[r2SCAN, with HSE06's ε∞] triphylite (LiFePO4): static dielectric constant = 8
[DFT (r2SCAN)] C15 ScIr2 (Fd-3m): atomic volume = 17 Å³ per atom [experimental value: volume 16.53 Å³/atom (diffraction)]
[HSE06+D3] tetragonal Fe2B (I4/mcm): spin moment of iron = 2.72 Bohr magnetons [experimental value: ordered moment 1.9 μB (tetragonal CuAl2-type, for Fe)]
[r2SCANh] α-GeSe (Pnma), on the r2SCAN+rVV10 structure: calculated direct band gap = 1.48 eV [experimental value: smallest direct gap 1.21 eV (orthorhombic layered, 300 K, photoreflectance)]